Calculated properties

compound & symmetry & functional & result & expt. \\
\hline
Sc2AuGa & P4/mmm & DFT-r2SCAN & width of hyperbolic range 0.00 eV; mean interband ε2 from 800 to 2500 nm 28 & - \\
CeSnOS2 & P4/nmm & DFT-r2SCAN & nearest neighbours (Ce–O) 2.33 Å; nearest neighbours (Sn–S) 2.54 Å & - \\
Al$_{4}$AuCuSr$_{2}$ & Amm2, orthorhombic & DFT-r2SCAN & resistivity times mean free path along worst axis 20.8 ×10⁻¹⁶ Ω m² & - \\
FeMnO$_{8}$P$_{2}$ & P2$_{1}$/m, monoclinic & r2SCAN+U & hole mass (along b) 0.64 m_e; hole mass (along a) 5.6 m_e & - \\
GaIrMgPd & F$\bar{4}$3m, cubic & DFT-r2SCAN & absorption of a small sphere in water (400 to 700 nm) 23 μm²/μm³; absorption of a small sphere in water (700 to 1350 nm) 5.6 μm²/μm³ & - \\
BiPd$_{15}$Zn$_{4}$ & P4/mmm, tetragonal & DFT-r2SCAN & states at Fermi level with spin-orbit coupling 0.84 per eV per atom & - \\
Ac$_{2}$Cs$_{2}$NpSe$_{6}$ & C2/m, monoclinic & r2SCAN+rVV10 & electron mass (along b) 9.0 m_e; electron mass (along a) 9.3 m_e & - \\
chromium orthovanadate & Imma, orthorhombic & DFT-HSE06 & calculated band gap 2.1 eV & CrVO4 (phase II): band gap 2.6 eV \\
ordoñezite (zinc antimonate) & - & DFT-r2SCAN & volume 11 Å³/atom & volume 11.19 Å³/atom (diffraction) \\
O$_{2}$Rb$_{2}$Zn & Ibam, orthorhombic & DFT-r2SCAN & distance to the next valence band 0.06 eV & - \\
CaCuScTe3 & P21/m & DFT-HSE06 & calculated least direct gap 0.89 eV; calculated band gap with spin-orbit coupling 0.68 eV; calculated least direct gap with spin-orbit coupling 0.71 eV & - \\
rubidium zinc bromide & P2$_{1}$/c, monoclinic & r2SCAN+rVV10 & elastic constant (C46) 0.3 GPa & - \\
Ag$_{2}$Ba$_{3}$Ge$_{3}$ & Cmcm, orthorhombic & DFT-r2SCAN & formation energy -0.5 eV/atom & - \\
Sr3Pt4Si2 & C2/m & DFT-r2SCAN & interband ε2 (3 eV) 8.9; interband ε2 (5 eV) 5.7 & - \\
GeNi$_{9}$Zn$_{2}$ & P4/mmm, tetragonal & DFT-r2SCAN & quadrupole coupling size (Ge) 0.930 MHz; highest NQR line (Ge) 0.155 MHz & - \\
Pt2AgAu9 & P4/mmm & DFT-r2SCAN & interband ε2 (0.5 eV) 46; interband ε2 (0.75 eV) 37; interband ε2 (1 eV) 25; interband ε2 (1.25 eV) 19; interband ε2 (1.5 eV) 16; interband ε2 (2 eV) 13 & - \\
Pt$_{2}$Sb$_{3}$Sr$_{3}$ & Cmcm, orthorhombic & r2SCAN+rVV10 & mean Bader basin volume (Sr) 19.5 Å³; mean Bader basin volume (Pt) 28.9 Å³; mean Bader basin volume (Sb) 31.7 Å³ & - \\
B$_{6}$Co$_{2}$La & Immm, orthorhombic & DFT-r2SCAN & bulk modulus 229 GPa & - \\
Si$_{11}$Sr$_{8}$ & Imm2, orthorhombic & DFT-r2SCAN & mean Bader basin volume (Sr) 20.6 Å³; mean Bader basin volume (Si) 29.5 Å³ & - \\
BCoTi & P$\bar{6}$2m, hexagonal & DFT-r2SCAN & absorption of a small sphere in water (400 to 700 nm) 9.5 μm²/μm³; absorption of a small sphere in water (700 to 1350 nm) 4.0 μm²/μm³ & - \\
Cs$_{2}$F$_{6}$KW & R$\bar{3}$m, rhombohedral & r2SCAN+U & sizes of spin moments (with spin-orbit coupling, W) 1.48 μB; net spin moment (with spin-orbit coupling) 2.96 μB per formula unit & - \\
FGd$_{3}$O$_{12}$Se$_{4}$ & P6$_{3}$mc, hexagonal & DFT-r2SCAN & field gradient Vzz (Gd) -7.01 ×10²¹ V/m²; field gradient's asymmetry (Gd) 0.67; quadrupole coupling size (Gd) 215 MHz; highest NQR line (Gd) 115 MHz; field gradient Vzz (F) -3.15 ×10²¹ V/m²; field gradient's asymmetry (F) 0.00 & - \\
K4Au2BiSb & Amm2 & r2SCAN+rVV10 & bulk over shear modulus 2.27; longitudinal sound speed 2.40 km/s; transverse sound speed 1.27 km/s; mean sound speed 1.42 km/s; Debye temperature 131 K; minimum lattice thermal conductivity 0.26 W/(m K) & - \\
Na2Nb4O11 & Cc & DFT-r2SCAN & calculated band gap 3.3 eV & Na2Nb4O11 (C2/c): band gap 3.6 eV (powder) \\
AlLa$_{2}$Pt$_{2}$ & C2/c, monoclinic & DFT-r2SCAN & colour CIELAB (L*) 79; colour CIELAB (a*) 0.00; colour CIELAB (b*) 11; colour CIELAB (C*) 11 & - \\
Ca$_{3}$Ga$_{4}$Ni$_{2}$ & C2/m, monoclinic & DFT-r2SCAN & mean Bader basin volume (Ca) 15.0 Å³; mean Bader basin volume (Ni) 21.2 Å³; mean Bader basin volume (Ga) 23.6 Å³ & - \\
double perovskite Ba$_{2}$CoO$_{6}$W & - & r2SCAN+U & gap slope with pressure -25.2 meV/GPa; calculated gap slope with log volume 3.57 eV; calculated least direct gap slope with log volume 3.13 eV; log moment slope with log volume -0.01; hydrostatic bulk modulus 141 GPa & - \\
Dy$_{3}$O$_{7}$Re & C222$_{1}$, orthorhombic & DFT-r2SCAN & distance to the next valence band of its spin 0.18 eV & - \\
Cl$_{6}$CrCsPb & P312, trigonal & r2SCAN+U+rVV10 & magnetic moment 0.0 μB/atom & - \\
NaS$_{2}$Zr & R$\bar{3}$m, rhombohedral & DFT-r2SCAN & field gradient Vzz (Na) -0.35 ×10²¹ V/m²; field gradient's asymmetry (Na) 0.00; quadrupole coupling size (Na) 0.872 MHz; highest NQR line (Na) 0.436 MHz; field gradient Vzz (Zr) -2.22 ×10²¹ V/m²; field gradient's asymmetry (Zr) 0.00 & - \\
H$_{4}$MgN$_{12}$P$_{6}$ & Cmce, orthorhombic & r2SCAN shifted to the HSE06 gap & refractive index at long wavelengths 1.93; electronic permittivity 3.71; refractive index at 589 nm 1.95; birefringence at long wavelengths 0.040; birefringence at 589 nm 0.046; Abbe number 51 & - \\
rhombohedral KLi₂AsBr₆ & R3̄ & r2SCAN+rVV10 & electron effective mass 3.70 m_e & - \\